AgNiCl4 (space group P-1) was studied in r2SCAN+rVV10, where its computed energy gap equals 0.36 eV. Within DFT-r2SCAN, TiWRu2 (space group Fm-3m) (no spin) is found to have a computed energy gap of 0.00 eV. Within DFT-HSE06, RhTe6Cl3 (space group R-3c, no. 167) is found to have a computed energy gap of 1.72 eV. HoFeO3 perovskite was studied in r2SCAN+U (remark: 4f levels left out), where its computed energy gap equals 2.70 eV. When HoFeO3 (Pnma) is measured, the band gap is 2.07 eV (orthorhombic GdFeO3-type perovskite, powder, 300 K, UV-Vis-NIR absorption). Within r2SCAN+D4, P4S6Br6 (space group R3, no. 146) is found to have a computed energy gap of 2.47 eV. Na2BaMg(PO4)2 (space group P-3, no. 147) was studied in DFT-HSE06, where its computed energy gap equals 7.09 eV. Cs2LiNbS4 (space group Fddd, no. 70) was studied in r2SCAN+rVV10, where its computed energy gap equals 2.65 eV. Within DFT-r2SCAN, RhPd2Pt2Zn5 (space group R-3m) (no spin) is found to have a computed energy gap of 0.00 eV. KAgBi2O4 (space group C2/m, no. 12) was studied in DFT-r2SCAN, where its computed energy gap equals 2.28 eV. Within DFT-r2SCAN, NbN2 (space group I4/mcm, no. 140) is found to have a computed energy gap of 0.00 eV. Within DFT-HSE06, RbPbBr3 (space group R-3, no. 148) is found to have a computed energy gap of 4.20 eV. CsAlF4 (space group P4/nbm, no. 125) was studied in DFT-PBE, where its computed energy gap equals 6.66 eV. defect chalcopyrite ZnGa2Se4 was studied in DD-RSH-CAM with spin-orbit coupling, where its computed energy gap equals 2.84 eV. In experiments on it, the band gap is 2.2 eV (defect chalcopyrite, 298 K, approximate). Within DFT-PBE, K2CrSe2 (space group Cmc21, no. 36) is found to have a computed energy gap of 1.03 eV. Cs3LiPb4 (space group Cmcm, no. 63) was studied in DFT-PBE, where its computed energy gap equals 0.53 eV. SrAg2SiS4 (space group I-42m, no. 121) was studied in DD-r2SCANH with spin-orbit coupling, where its computed energy gap equals 2.23 eV. Experiment gives it a band gap of 2.08 eV (tetragonal Ag2BaGeS4 type, powder, diffuse reflectance).